According to WC, the (100) surface of CoCuGe2 in Pmn21 (8.7 Å film) has a work function φ of 4.65 eV.

According to PBE, a BS₄V(100) slab in I4̄ (t_film = 5.1 Å) has an E_vac − E_CBM of 5.40 eV.

According to LAK, the Vac_{N}× defect (next to 6 Mo) in ordered W₀.₂₅Mo₀.₇₅N in P6̄m2 (32-atom supercell) has a near-Fermi-level density of states (DOS, window half-width ≈ 0.4 eV) of 0.379 states/eV per atom.

According to PBEsol, the Vac_{In}× defect in AlCdInO₄ in Cm (-1.6% biaxial strain in the (112̄0) plane of the ordered structure, 28-atom supercell) has a total spin moment per cell of 2.999 μ_B and a maximum site-projected spin moment of 0.361 μ_B.

At the PBEsol level, CoHf₂Ni₃Si₄ in Cm shows an average nearest-neighbor distance around Ni (CN = 4) of 2.238 Å.

According to HSE06@PBE, a neutral Se vacancy (next to 2 Bi and 1 Sb) in a sheet of BiSbSe2Te (20-atom cell) has a valence band maximum below the vacuum level of 5.04 eV.

According to rSCAN, rutile GeO2 in P42/mnm has a theoretical max. energy gap near E_F of 2.222 eV and a theoretical energy separation between the highest filled and lowest empty states of 2.222 eV. As measured, GeO2 (P42/mnm) has a band gap of 4.68 eV (rutile).

At the LDA level, face-centered cubic silver shows an average volume per atom of 16.0 A^3/atom. As measured, Ag (Fm-3m) has a volume of 17.06 Å³/atom (diffraction).

According to PBEsol, the (100) surface of LiP5 in Pna21 (10.5 Å film) has a valence band maximum below the vacuum level of 4.49 eV.

At the PBE+D3(BJ) level, a 2H-aluminum nitride(101̄0) slab (t_film = 5.4 Å) shows a valence band maximum below the vacuum level of 5.65 eV. Measurements on AlN (P63mc) find an ionisation energy of 9.5 eV (air-exposed epitaxial film, unchanged after sputter and anneal, synchrotron ARUPS).

At the PBE+D4 level, an isolated sheet of ordered InTe₀.₅Se₀.₅ in R3m (2-layer) shows a cleavage energy of 0.32 J/m^2.

According to PBE+D3(BJ), the Sb_{Sn} defect (site 1 of 2) in O₄Sn₃Zn in I4mm (8.33% Sb doping) has a theoretical max. energy gap near E_F of 1.101 eV and a theoretical energy separation between the highest filled and lowest empty states of 0.000 eV.